{"compound": "CdTe", "space_group": "Pm-3n", "experiment": "CdTe (F-43m): volume = 34.01 Å³/atom (diffraction)", "method": "r2SCAN+rVV10", "volume [Å³/atom]": 43.3}
{"compound": "K2MgSbI", "space_group": "P63/mmc", "method": "optB86b-vdW", "formation energy [eV/atom]": -0.92}
{"compound": "FeSi-type OsSi", "experiment": "density = 13.71 g/cm³ (FeSi type)", "method": "PBE", "density [g/cm³]": 13.20, "energy above competing phases [meV/atom]": 15, "cohesive energy [eV/atom]": 6.83}
{"compound": "monoclinic CoMnN3P", "space_group": "Cc, #9", "method": "a study of an altermagnet's splitting in HSE06 (with r2SCAN+rVV10's k-mesh correction)", "remark": "from a coarse k-mesh", "mean altermagnetic splitting in HSE06 [eV]": 0.095}
{"compound": "orthorhombic CaNb2O4", "space_group": "Pnnm, #58", "method": "HSE06", "computed band gap [eV]": 1.99}
{"compound": "rhombohedral Ca4O5V", "space_group": "R-3m, #166", "method": "r2SCAN+U", "density [g/cm³]": 3.76, "energy above competing phases [meV/atom]": 19}
{"compound": "hexagonal La3Sb5Ti", "space_group": "P63/mcm, #193", "method": "r2SCAN+rVV10", "density [g/cm³]": 7.16, "energy above competing phases [meV/atom]": -18, "cohesive energy [eV/atom]": 4.69, "states at Fermi level [per eV per atom]": 0.31}
{"compound": "hexagonal OTl2", "space_group": "P63mc, #186", "experiment": "OTl2 (R-3m): volume = 22.51 Å³/atom (diffraction)", "method": "r2SCAN+rVV10", "volume [Å³/atom]": 22.6}
{"compound": "Ni2MnSi", "space_group": "Fm-3m", "method": "r2SCAN", "shear modulus [GPa]": 40, "Young's modulus [GPa]": 112}
{"compound": "tetragonal LuO6Sr2Ta", "space_group": "I4/m, #87", "method": "r2SCANh", "magnetic moment [μB/atom]": 0.00}
{"compound": "orthorhombic C2NaO6Sm", "space_group": "Pmc21, #26", "method": "PBE0", "remark": "4f moments left out", "magnetic moment [μB/atom]": 0.00}
{"compound": "Pd2BeI", "space_group": "P4/nmm", "method": "r2SCAN+rVV10", "formation energy [eV/atom]": -0.39}
{"compound": "orthorhombic CsNaSe3", "space_group": "Cmc21, #36", "system": "no spin", "method": "r2SCAN+rVV10", "shear modulus [GPa]": 11, "Young's modulus [GPa]": 27}
{"compound": "layered perovskite O7PrRbTa2", "space_group": "P4/mmm, #123", "method": "r2SCAN", "formation energy [eV/atom]": -3.17}
{"compound": "Be2SbO2", "space_group": "P21/c", "method": "r2SCAN+rVV10", "magnetic moment [μB/atom]": 0.00}
{"compound": "cubic NiOsTi2(111) slab", "space_group": "Fm-3m, #225", "system": "another cut", "method": "r2SCAN", "surface energy [J/m2]": 2.33}
{"compound": "monoclinic CoPt3Se12Sn2", "space_group": "P2, #3", "method": "r2SCAN+rVV10", "formation energy [eV/atom]": -0.41}
{"compound": "monoclinic N3Nb3Ta2V", "space_group": "Cm, #8", "method": "PBEsol", "formation energy [eV/atom]": -1.05}
{"compound": "KCuBr4", "space_group": "P21/c", "method": "r2SCAN+rVV10", "volume [Å³/atom]": 29.3}
{"compound": "Mn6Pt7Ga2", "space_group": "I4mm", "method": "r2SCAN", "formation energy [eV/atom]": -0.68}
{"compound": "rhombohedral Mn5O32Re6Sr6", "space_group": "R-3, #148", "method": "r2SCAN+U", "density [g/cm³]": 5.82, "energy above competing phases [meV/atom]": 41}
{"compound": "chalcopyrite CuInSe2", "experiment": "volume = 24.30 Å³/atom (293 K, diffraction)", "method": "r2SCAN", "volume [Å³/atom]": 24.6}
{"compound": "trigonal TaTi2", "space_group": "P-3m1, #164", "method": "PBE", "volume [Å³/atom]": 17.5}
{"compound": "rhombohedral Ta2TiV3", "space_group": "R-3m, #166", "method": "PBE", "volume [Å³/atom]": 15.6}
{"compound": "SrLaO2Br", "space_group": "Cmcm", "method": "r2SCAN+D3", "formation energy [eV/atom]": -3.20}
{"compound": "Tl3BS3", "space_group": "C2/c", "method": "HSE06", "computed least direct gap [eV]": 2.30}
{"compound": "monoclinic LaO4Ta", "space_group": "P2/c, #13", "method": "DD-r2SCANH with spin-orbit coupling", "computed band gap [eV]": 6.48}
{"compound": "BaSiO2S", "space_group": "Pna21", "method": "r2SCAN+rVV10", "density [g/cm³]": 3.80, "cohesive energy [eV/atom]": 5.91}
{"compound": "NiPt5Ga2", "space_group": "I4/mmm", "method": "r2SCAN", "formation energy [eV/atom]": -0.45}
{"compound": "triclinic F6MnNa3", "space_group": "P-1, #2", "method": "r2SCAN+U", "computed least direct gap [eV]": 1.74}
{"compound": "monoclinic AlF7LiMn", "space_group": "Cc, #9", "method": "r2SCAN+U", "remark": "the magnetic order is undecided", "largest atomic moment [μB]": 3.27, "magnetisation [T]": 0.44, "lead of parallel spins over the best other order [meV per magnetic atom]": 0.0}
{"compound": "monoclinic As2CrO7", "space_group": "P21, #4", "method": "r2SCAN", "volume [Å³/atom]": 13.5}